Computed values

| compound | symmetry | case | expt. | theory | remark | work function [eV] |
|---|---|---|---|---|---|---|
| MoO$_2$ | Fd$\bar{3}$m, #227 | (001) facet, 6.1 Å thick film | MoO2 (P21/c): work function = 5.9 eV (photoemission spectroscopy) | GGA-PBEsol | - | 5.00 |
| TiNiGe$_2$ | Pmn2$_1$, #31 | (010) facet, 11.5 Å thick film | - | GGA-PBEsol | - | 4.05 |
| Zr$_3$SnS$_8$ | P$\bar{3}$m1, #164 | two-dimensional (2D) nanosheet, 2 layers thick | - | WC | doubtful | 6.51 |
| ordered PtGe$_{0.5}$Si$_{0.5}$ | Pmma, #51 | (100) facet, 4.9 Å thick film | - | GGA-PBEsol | - | 4.86 |
| B1 CdTe | - | (110) facet, 12.9 Å thick film | CdTe (F-43m): work function = 5.7 eV (p-type) | DFT-LDA | - | 5.17 |
| WSeS | - | arsenic-on-selenium substitution (As$_\text{Se}$) in a sheet, 25% As doping | - | PBE+rVV10L | doubtful | 5.39 |
| TaSi$_2$ | - | (001) thin film, around 8 angstroms thick, outermost silicon swapped out for aluminum | - | r²SCAN+D3(BJ) | - | 3.10 |
| NbAs | I4$_1$md, #109 | (100) facet, 6.9 Å thick film | - | SCAN | - | 4.67 |
| Ta$_2$PdSe$_6$ | C2/m, #12 | two-dimensional (2D) nanosheet, layer number N = 1 | - | r²SCAN+rVV10 | - | 5.16 |
| Sn$_2$CGe | P6$_3$mc, #186 | (10$\bar{1}$0) facet, 6.8 Å thick film | - | GGA-PBE | - | 4.45 |
| ordered Hf$_{0.5}$Zr$_{0.5}$ | P$\bar{6}$m2, #187 | (11$\bar{2}$0) facet, 4.8 Å thick film | - | GGA-PBE | - | 3.29 |
| BVCGe | R3m, #160 | two-dimensional (2D) nanosheet, 4 layers thick | - | DFT-LDA | doubtful | 6.51 |
| Ti$_2$RuCu | P4/mmm, #123 | (110) facet, 4.3 Å thick film | - | rev-vdW-DF2 | - | 4.40 |
| ZnPt | - | (001) thin film, around 7 Å in thickness | - | GGA-PBE | - | 4.87 |
| L12 Ni$_3$Mn | Pm$\bar{3}$m, #221 | (111) facet, 8.1 Å thick film | - | GGA-PBEsol | - | 4.95 |
| Ti$_3$MoN$_2$ | Imm2, #44 | (100) facet, 4.1 Å thick film | - | DFT-LDA | - | 3.73 |
| RhCoAl$_2$ | P4/mmm, #123 | (110) facet, 8.3 Å thick film | - | GGA-PBE | - | 4.83 |
| Cs$_2$SnI$_6$ double perovskite | - | (111) facet, 20.9 Å thick film | - | DFT-LDA | - | 5.81 |
| B2 NiAl | Pm-3m | (110) surface, 6.1 Å film | work function = 4.81 eV (CsCl structure (B2), (110) face, photoemission low-energy cutoff) | GGA-PBEsol | - | 4.94 |
| CoCuTe4 | P21/c | (001) surface, 9.5 Å film | - | GGA-PBE | - | 4.54 |
| IrNiGeSi | Pmn2$_1$, #31 | (100) facet, 3.5 Å thick film | - | GGA-PBE | - | 4.67 |
| MoSe$_2$ | - | vanadium-on-molybdenum substitution in a sheet, 25% V doping | - | DFT-LDA | - | 5.77 |
| TiCrC2 | R-3m | (10-10) surface, 5.1 Å film | - | GGA-PBE | doubtful | 4.34 |
| LiAu$_3$ | - | (111) thin film, around 9 angstroms thick, outermost gold swapped out for mercury | - | vdW-DF-C09 | doubtful | 3.47 |